DFT results

| compound | symmetry | case | method | remark | result | experiment |
|---|---|---|---|---|---|---|
| MoAl5 | P6322 | -2% uniaxial strain along [0001] | DFT (PBEsol) | - | volume 15.0 Å³/atom | unstrained MoAl5 (P6322): volume 15.43 Å³/atom (diffraction) |
| Ti<sub>2</sub>HgN<sub>2</sub> | P4mm, no. 99 | at 5 gigapascals | DFT (PBEsol) | - | density of states within about 0.2 eV of the Fermi level 0.430 states/eV per atom | - |
| Zr<sub>5</sub>CN<sub>4</sub> | I4/m, no. 87 | - | MACE-MPA-0 (machine-learned potential) | - | lowest optical phonon at the zone centre (negative if imaginary) 144.2 cm⁻¹ | - |
| ZnGeCSe | I2<sub>1</sub>2<sub>1</sub>2<sub>1</sub>, no. 24 | +4.5% biaxial strain in (100), no Poisson relaxation | DFT (PBEsol) | - | energy relative to the unstrained cell 41.47 meV/atom; mean in-plane stress, positive in tension 8.518 GPa | - |
| tetragonal BaTiO<sub>3</sub> | - | +0.5% strain applied along the [100] axis | GW (G0W0@PBE) | - | theoretical smallest direct gap 3.668 eV | unstrained BaTiO3 (tetragonal, P4mm): smallest direct gap 3.05 eV (single crystal, 298 K, from k^2 extrapolation, optical absorption edge) |
| Y2ScAlO6 | P-6m2 | at 6 GPa | DFT (PBEsol) | without LO-TO splitting | top optical phonon 859 cm-1 | - |
| Na4CdTl3 | P-4m2 | -1% biaxial strain in the (100) plane | DFT (PBE) | - | lattice constant c 7.594 Å; density 6.296 g/cm³; mean distance to the nearest neighbour 3.242 Å; shortest distance from Cd to its first shell of neighbours 3.223 Å; longest distance from Cd to its first shell of neighbours 3.279 Å; strain normal to the (100) plane 0.572 % | - |
| wurtzite BN | - | -1% strain applied along the [0001] axis | DFT (PBEsol) | without LO-TO splitting | top optical phonon 1124 cm-1 | unstrained BN (hexagonal, AA' stacking, P63/mmc): highest zone-centre phonon 1367 cm⁻¹ (infrared spectroscopy) |